First-principles data

According to HSE06+D3, monoclinic ordered Sr₀.₅Ca₀.₅I₂ (P2/m) (biaxial ε_∥ = -2%, (100) plane) has a theoretical smallest direct gap of 4.741 eV, an energy relative to the unstrained cell of 3.401 meV/atom and a mean in-plane stress, positive in tension of -0.618 GPa.
At the HSE06 level, rhombohedral ordered In₀.₅Al₀.₅Sb (R3m) (biaxial ε_∥ = +1.5%, (0001) plane) shows a theoretical smallest direct gap of 0.965 eV.
At the HSE12s level, trigonal ordered ZnS₀.₈Te₀.₂ (P3m1) (uniaxial ε_[1-100] = -3%, ε_⊥ = 0) shows a theoretical smallest direct gap of 0.973 eV, an energy relative to the unstrained cell of 7.091 meV/atom and a uniaxial stress, positive in tension of -3.550 GPa.
According to vdW-DF3-opt2, monoclinic In₃GaAlP₅ (Cm) (at 4 gigapascals) has a theoretical smallest direct gap of 1.274 eV.
According to r²SCANh, orthorhombic Al₃B₂P₅ (Imm2) has a theoretical smallest direct gap of 1.411 eV.
At the rSCAN level, orthorhombic ordered Hf₀.₅Zr₀.₅O₂ (Cmmm) shows a theoretical smallest direct gap of 4.111 eV.
According to optPBE-vdW, CuCNS (P63mc) has a theoretical smallest direct gap of 2.264 eV. When CuCNS (rhombohedral beta-CuCNS, R3m) is measured, the smallest direct gap is 3.84 eV (film, UV-vis absorption).
According to evGW@r²SCAN, orthorhombic CsRbLi₄BiSb (Pmm2) (at 8 gigapascals) has a theoretical smallest direct gap of 2.214 eV.
According to CAM-B3LYP, tetragonal LiCa₂NS (P4/mmm) has a theoretical smallest direct gap of 5.049 eV and a median energy of the optical transitions of 10.03 eV.
At the HSE06 level, monoclinic K₂Li₄LaAcAs₄ (C2/m) shows a theoretical smallest direct gap of 1.506 eV.
At the SG4 level, tetragonal LiAlCl₄ (I-4) shows a theoretical smallest direct gap of 6.146 eV.
According to r²SCAN, Ba2LiO2Br (R-3m) has a theoretical smallest direct gap of 3.915 eV.
At the HSE06 level, monoclinic Sn₃Se₂Te (C2/c) (in the Pb₃Se₂Te lattice) shows a theoretical smallest direct gap of 0.228 eV.
At the DD-RSH-CAM level, rhombohedral Li₇TaO₆ (R3) shows a theoretical smallest direct gap of 8.292 eV.
At the r²SCAN50 level, rhombohedral Al₄P₂AsSb (R3m) (biaxial ε_∥ = +1.5%, (0001) plane) shows a theoretical smallest direct gap of 3.563 eV.
According to DD-PBE0, rhombohedral Ba₂LaNbO₆ (R-3) has a theoretical smallest direct gap of 5.214 eV.